Calculated properties

Task: estimate the r²SCAN result for Ni3Al (Cmmm).
Answer: density 7.662 g/cm³, mean distance to the nearest neighbour 2.447 Å, lattice constant a 5.132 Å, lattice constant b 6.351 Å, lattice constant c 2.700 Å and shortest distance from Ni to another atom 2.447 Å
When Ni3Al (Pm-3m) is measured, the density is 7.5 g/cm³.

Q: What does PET-OMat-S (machine-learned potential) give for YSc2AlN4 (Cm)?
A: The formation energy is -1.61 eV/atom.

Task: estimate the LAK result for Pb₇STe₆ (R3̄m, no. 166) (under 8 GPa pressure).
Answer: calculated smallest direct gap 0.796 eV

Task: estimate the PET-OMat-S (machine-learned potential) result for W₂Mo₂CrC₅ (Amm2, no. 38) (-1.5% isotropic strain within the (001) plane).
Answer: volume 9.9 Å³/atom

Task: estimate the AK13 result for SrCaFeN₂ (C2/m, no. 12) (ε_[100] = -0.75%, uniaxial).
Answer: largest spin moment on one atom 3.047 μB

Q: What does HSE03 give for L10 CoPt (P4/mmm, no. 123)?
A: The volume is 14.2 Å³/atom.
In experiments on it, the volume is 13.34 Å³/atom (diffraction).

Q: What does HSE06 give for Cu₄In₂Al₂S₆TeSe (P1, no. 1) (under 1 GPa pressure)?
A: The longest distance from S to its first shell of neighbours is 2.496 Å and the change in volume is -1.063 %.

Task: estimate the GAM result for CaAuO₂ (Cmmm, no. 65).
Answer: elastic Debye temperature 308.1 K

Q: What does rSCAN give for BaGa2HfO6 (R-3)?
A: The mean electron effective mass is 0.43 m_e.

Q: What does SCAN+rVV10 give for Ga3BP4 (Amm2)?
A: The hole mass (harmonic mean over directions) is 0.238 m_e.

Task: estimate the r²SCAN result for RuPt2CoGe2 (P-6m2).
Answer: formation energy -0.05 eV/atom

Q: What does PET-OMAD-S (machine-learned potential) give for SnPTe₃ (Pm, no. 6) (Pm-ordered, unlike-pair fraction 50%)?
A: The volume is 28.5 Å³/atom.